Formula & Space group & Case & Method & Remark & Result & measured \\
\hline
BaSrPdZn & R3m & - & r2SCAN & - & computed band gap 0.00 eV & - \\
TeO$_2$ (tellurium dioxide) & Fdd2 & +2% strain applied along the [010] axis & HSEsol & - & computed band gap 4.36 eV & unstrained TeO2 (P41212): optical gap = 3.5 eV \\
Ga$_2$Al$_2$PBi$_3$ & P3m1 & - & PET-MAD-S 1.6 (machine-learned potential) & - & lowest optical phonon at the zone centre (negative if imaginary) 31.89 cm⁻¹; mean lattice thermal conductivity at 300 K 8.723 W/(m K); lattice thermal conductivity across the c axis at 300 K 9.774 W/(m K); lattice thermal conductivity along the c axis at 300 K 6.622 W/(m K); mean lattice thermal conductivity at 300 K with a single isotope of each element 8.753 W/(m K) & - \\
Cd3BeSeTe3 & Pmm2 & - & PBEsol & - & volume 29.3 Å³ per atom & - \\
TaW$_2$Ru & Pm & - & HSE06 & - & computed band gap 0.00 eV & - \\
CsNaCd$_2$P$_2$ & P$\bar{3}$m1 & - & PBEsol & - & volume 26.2 Å³ per atom & - \\
SnPtS$_2$Se$_2$ & P$\bar{3}$m1 & - & r²SCAN+D3(BJ) & - & volume 22.5 Å³ per atom & - \\
chalcopyrite copper indium diselenide & - & - & LDA & - & volume 23.6 Å³ per atom & volume = 24.24 Å³/atom (diffraction) \\
Pd$_5$PtAg$_2$ & P2/m & - & OFR2 & - & density of states within about 0.2 eV of the Fermi level 1.406 states/eV per atom & - \\
Co$_7$Al & Fm$\bar{3}$m & - & r2SCAN & - & magnetic moment 1.46 μB per atom & - \\
KHBr2 & C2/c & - & r2SCAN & without LO-TO splitting & highest zone-center phonon 979 cm⁻¹ & - \\
Cs$_2$SeF$_2$Cl$_4$ & I4/mmm & +1.5% strain applied along the [110] axis & r2SCAN & - & lattice constant a 7.166 Å; lattice constant c 10.26 Å; density 3.306 g/cm³; mean distance to the nearest neighbour 2.520 Å; shortest distance from Se to its first shell of neighbours 1.914 Å; longest distance from Se to its first shell of neighbours 1.914 Å & - \\
SrPtP$_2$ & P2/m & - & HISS & - & density of states within about 0.2 eV of the Fermi level 0.051 states/eV per atom; shear modulus (Hill average) 45.16 GPa; Young's modulus (Hill average) 114.5 GPa; Poisson's ratio (Hill average) 0.268; longitudinal speed of sound in a polycrystal 4.634 km/s; transverse speed of sound in a polycrystal 2.610 km/s & - \\
BaSnPbO3 & Cc & - & MACE-MPA-0 (machine-learned potential) & - & volume 22.7 Å³ per atom & - \\
Y2Pt3Zn & R-3m & - & r2SCAN & - & density of states within about 0.2 eV of the Fermi level 0.456 states/eV per atom; Drude plasma energy (mean over directions) 4.197 eV; Drude plasma energy (in the basal plane) 3.478 eV; Drude plasma energy (along c) 5.353 eV; resistivity times mean free path, ρλ (mean over directions) 15.40 10⁻¹⁶ Ω m²; resistivity times mean free path, ρλ (in the basal plane) 21.24 10⁻¹⁶ Ω m² & - \\
ScAgSnS3 & Cmc21 & - & HSE06 & - & formation energy -1.07 eV per atom & - \\